Calculated properties

Q: What does r2SCAN meta-GGA give for Mg2CdZnTe4 (space group P-4m2) ((110) in-plane biaxial strain of +3%)?
A: The strain normal to the (110) plane is -3.996 %.

Q: What does PET-OMat-S (machine-learned potential) give for TiAl3-type Pd3In (space group I4/mmm) (P = 7.5 GPa)?
A: The volume is 15.7 Å³/atom.

Task: estimate the GFN1-xTB (tight binding) result for Al5P4Sb (space group R3m) (+1% biaxial strain in the (0001) plane).
Answer: volume 22.4 Å³/atom

Q: What does SCAN give for Ti3MnFe2 (space group P4/mmm) (P = 2 GPa)?
A: The magnetic moment is 0.09 μB/atom.

Q: What does r2SCAN meta-GGA give for CuInSSe (space group I212121) ([001] axis strained uniaxially by -0.75%)?
A: The energy relative to the unstrained cell is 0.168 meV/atom and the uniaxial stress, positive in tension is -0.316 GPa.

Task: estimate the DFT-LDA result for C15 NbCr2 ((001) in-plane biaxial strain of +0.5%).
Answer: computed band gap 0.00 eV

Task: estimate the PET-MAD-S 1.6+D3(BJ) (machine-learned potential) result for Sc2H2IBr3 (space group P3m1).
Answer: shear modulus (Hill average) 22.20 GPa, Young's modulus (Hill average) 54.95 GPa, elastic constant C11 120.9 GPa, elastic constant C12 32.47 GPa, elastic constant C13 6.39 GPa and elastic constant C33 38.71 GPa

Q: What does HSE06 hybrid DFT give for TaNb3V4Al4 (space group Pmm2) ((001) in-plane biaxial strain of +0.5%)?
A: The density of states within about 0.4 eV of the Fermi level is 0.592 states/eV per atom, the energy relative to the unstrained cell is 0.860 meV/atom and the mean in-plane stress, positive in tension is 1.604 GPa.

Q: What does GGA-PBEsol give for Cu2Ga2Al (space group P-3m1)?
A: The lowest optical phonon at the zone centre (negative if imaginary) is 90.78 cm⁻¹.

Q: What does DFT-LDA give for Mo2P3 (space group P-6m2) (+0.75% biaxial strain in the (0001) plane)?
A: The volume is 15.1 Å³/atom.

Q: What does r2SCAN meta-GGA give for PdB2O4 (space group C2/c)?
A: The mean distance from the Pd site to its 4 nearest neighbours is 2.163 Å.

Experiment gives unstrained YN (Fm-3m) a smallest direct gap of 1.45 eV (powder, optical absorption edge).
Q: What does r2SCAN meta-GGA give for rock-salt YN (space group Fm-3m) (+1.2% shear strain between [001] and [110])?
A: The computed smallest direct gap is 0.958 eV.

Q: What does r2SCAN+SOC give for double perovskite NaLa2TaO6 (applied [010]–[100] shear of +0.75%)?
A: The energy relative to the unstrained cell is 0.137 meV/atom and the shear stress is 0.422 GPa.

Q: What does GGA-PBEsol give for Rh3Pt (space group I4/mmm)?
A: The resistivity at 300 K is 5.7 μΩ cm.

Q: What does PET-OMat-S (machine-learned potential) give for CaAgAl4Ge2 (space group R-3m)?
A: The formation energy is -0.24 eV/atom.

Q: What does LC-ωPBE give for Ba4Ge3O10 (space group I4/mmm) (-0.75% uniaxial strain along [110])?
A: The volume is 12.8 Å³/atom.

Q: What does r2SCAN meta-GGA give for BaNi3O4 (space group Cmmm) (constrained to the BaCu3O4 lattice)?
A: The mean distance to the nearest neighbour is 1.993 Å and the mean distance from the Ni site to its 4 nearest neighbours is 1.907 Å.

Q: What does HSE06 hybrid DFT give for chalcopyrite CdSnAs2?
A: The volume is 28.3 Å³/atom.

Q: What does PET-OMat-S (machine-learned potential) give for Sr2ZnAs2 (space group P3m1)?
A: The formation energy is -0.84 eV/atom.

Task: estimate the AM05 result for MgO (applied [001]–[110] shear of +1.5%).
Answer: energy relative to the unstrained cell 0.971 meV/atom and shear stress 2.191 GPa

Q: What does r2SCAN+D3(BJ) give for HfZr3I8 (space group R3m)?
A: The computed band gap is 0.68 eV.

Task: estimate the DFT-LDA result for CoCu5 (space group P4/mmm).
Answer: magnetic moment 0.26 μB/atom

Q: What does GGA-PBEsol give for LaRhIn2 (space group Cmcm) (remark: without LO-TO splitting)?
A: The highest zone-center phonon is 162 cm-1.

Task: estimate the PET-OMAD-S (machine-learned potential) result for Ga3Al5As4Sb4 (space group R3m) (remark: without LO-TO splitting).
Answer: highest zone-center phonon 354 cm-1

Q: What does r2SCAN+rVV10 give for Ca2VO4 (space group I4/mmm)?
A: The volume is 11.7 Å³/atom.

Q: What does r2SCAN meta-GGA give for Ba2AuO2I (space group R-3m) (remark: doubtful)?
A: The hole mass (harmonic mean over directions) is 4.596 m_e.

Task: estimate the HSE06 hybrid DFT result for anti-ThCr2Si2-type La2BiO2 (+1.6% equibiaxial strain in (001), other strain components zero) (remark: without LO-TO splitting).
Answer: highest zone-center phonon 419 cm-1

Task: estimate the r2SCAN meta-GGA result for YInCu2O4 (space group P2/m).
Answer: density 5.617 g/cm³, mean distance to the nearest neighbour 1.924 Å, mean distance from Y to its 6 nearest neighbours 2.271 Å and mean distance from In to its 6 nearest neighbours 2.206 Å

Task: estimate the BEEF-vdW result for TaVCo6 (space group Cmmm) (remark: doubtful).
Answer: density of states within about 0.2 eV of the Fermi level 1.094 states/eV per atom, spin polarisation near the Fermi level -55.83 % and largest spin moment on one atom 1.124 μB

Q: What does r2SCAN meta-GGA give for YScCTe (space group P63mc)?
A: The volume is 20.4 Å³/atom.

Task: estimate the r2SCAN meta-GGA result for Ta4WNb (space group P4/mmm).
Answer: resistivity times mean free path, ρλ (along c) 10.36 10⁻¹⁶ Ω m²

Q: What does r2SCAN meta-GGA give for ZnSnO2 (space group I4mm)?
A: The mean electronic relative permittivity is 4.719 and the long-wavelength refractive index (mean over directions) is 2.172.